First-principles data

At the r2SCAN meta-GGA level, Cu2Ag3Al (P-62m) shows a volume of 15 Å³/atom.

According to r²SCANh, La3In2Ga3O12 (Ia-3d) has a volume of 14 Å³/atom.

At the r²SCAN+rVV10 level, SbN (P3m1) shows a volume of 18 Å³/atom.

At the r2SCAN meta-GGA level, Pt7In (Fm-3m) shows a volume of 16 Å³/atom.

According to r²SCANh, LiCu15Cd8Si8Se24S8 (P1) has a volume of 22 Å³/atom.

According to r²SCAN+rVV10, Cd5Se4S (P3m1) has a volume of 28 Å³/atom.

According to HSE06 hybrid DFT, ilmenite-type ZnMnO3 has a volume of 10 Å³/atom.

According to HSE06+D3, PrTeI (Pmmn) has a volume of 39 Å³/atom.

At the r2SCAN meta-GGA level, NdIr3 (R-3m) shows a volume of 18 Å³/atom.

According to r²SCANh, MgHg2Cd2Te5 (I-4m2) has a volume of 35 Å³/atom.

At the r2SCAN meta-GGA level, Sr3Ag4Sn4 (Immm) shows a volume of 28 Å³/atom.

According to r²SCAN+rVV10, CsBiS2 (R-3m) has a volume of 30 Å³/atom.

According to HSE06 hybrid DFT, trirutile Cr2WO6 has a volume of 10 Å³/atom. Experimentally, it has a volume of 10.28 Å³/atom (diffraction).

At the DFT (PBEsol) level, CdZr6N4 (Cmcm) shows a volume of 14 Å³/atom.

According to r²SCAN+rVV10, Ge2Se3 (P21/c) has a volume of 28 Å³/atom.

At the r²SCANh level, BiGa3Nb12O36 (Cm) shows a volume of 12 Å³/atom.

At the r2SCAN meta-GGA level, ScNi4Au (F-43m) shows a volume of 13 Å³/atom.

At the r2SCAN meta-GGA level, YWN2 (P-1) shows a volume of 12 Å³/atom.

At the r²SCAN+rVV10 level, CuCrP2S6 (P21/c) shows a volume of 20 Å³/atom. Measurements on CuCrP2S6 (Pc) find a volume of 19.53 Å³/atom (diffraction).

At the r2SCAN meta-GGA level, Ca2MgAg3 (P21/m) shows a volume of 24 Å³/atom.

At the r2SCAN meta-GGA level, Pd3AuGa4 (R3) shows a volume of 15 Å³/atom.

According to r²SCANh, Sr24W7SeO48 (P-1) has a volume of 14 Å³/atom.

According to r2SCAN meta-GGA, Ag40Au15Hg (P1) has a volume of 17 Å³/atom.

At the r2SCAN meta-GGA level, Y2InGe2 (Cmmm) shows a volume of 23 Å³/atom.

At the HSE06 hybrid DFT level, HgZn26O27 (F-43m) shows a volume of 12 Å³/atom.

According to r2SCAN meta-GGA, TaGe2 (P6222) (no spin) has a volume of 16 Å³/atom. Experiment gives TaGe2 (P6222) a volume of 15.79 Å³/atom (diffraction).

At the r2SCAN meta-GGA level, PdAu7 (Fm-3m) shows a volume of 17 Å³/atom.

At the HSE06 hybrid DFT level, MgV4O8 (Imm2) shows a volume of 11 Å³/atom.

At the HSE06+D3 level, SrBi2O4 (C2/m) shows a volume of 17 Å³/atom.

According to r²SCAN+rVV10, hexagonal ZrRuAs has a volume of 16 Å³/atom.

At the r²SCAN+rVV10 level, Cs2ZnZrSe4 (Fddd) shows a volume of 35 Å³/atom.

According to r2SCAN meta-GGA, TmCoB (P4/nmm) has a volume of 15 Å³/atom.